When hexagonal Y3NiPd2Tl3 in P-6 is calculated with r2SCAN, the volume is 21.6 Å³ per atom.
We ran r2SCAN+U on monoclinic Sr2CoO3Cl in P21/m and found that its volume is 15.7 Å³ per atom. In the lab, Sr2CoO3Cl (P4/nmm) shows a volume of 15.57 Å³/atom (diffraction).
We ran r2SCAN+U on orthorhombic Li7Fe9O16 in P222 and found that its volume is 9.1 Å³ per atom.
We ran r2SCAN on orthorhombic Li5Mn3P4 in Pban and found that its volume is 16.2 Å³ per atom.
We ran PBE on tetragonal NaAlSi in P4/nmm and found that its volume is 21.0 Å³ per atom. As measured, it has a volume of 21.03 Å³/atom (diffraction).
When cubic BaCO3 in Fm-3m is calculated with HSE06, the volume is 25.0 Å³ per atom. Experimentally, BaCO3 (Pnma) has a volume of 15.23 Å³/atom (298 K, diffraction).
When orthorhombic BaSc2OF6 in Cmmm is calculated with r2SCAN, the volume is 14.0 Å³ per atom.
We ran r2SCANh on monoclinic Li4Ba3Sn2N6 in C2/m and found that its volume is 15.6 Å³ per atom.
When orthorhombic Lu2TiO5 in Pnma is calculated with HSE06, the volume is 12.8 Å³ per atom.
When cubic ScCo2Ge in Fm-3m is calculated with r2SCAN, the volume is 13.2 Å³ per atom.
We ran r2SCAN+rVV10 on monoclinic HgAu2Se2 in C2/m and found that its volume is 24.7 Å³ per atom.
We ran r2SCAN+rVV10 on hexagonal CsDySe2 in P63/mmc and found that its volume is 31.8 Å³ per atom.
When orthorhombic U2O2Cl5 in Cmmm is calculated with r2SCAN+rVV10, the volume is 26.6 Å³ per atom.
We ran r2SCAN+rVV10 on orthorhombic SrCaSb in Pnma and found that its volume is 33.6 Å³ per atom.
We ran PBE on hexagonal KZnAs in P-6m2 and found that its volume is 27.5 Å³ per atom. As measured, KZnAs (P63/mmc) has a volume of 26.43 Å³/atom (diffraction).
We ran r2SCANh on Na2PtH4 in P4/mmm and found that its volume is 12.6 Å³ per atom. Experiment gives Na2PtH4 (I4/mmm) a volume of 13.49 Å³/atom (diffraction).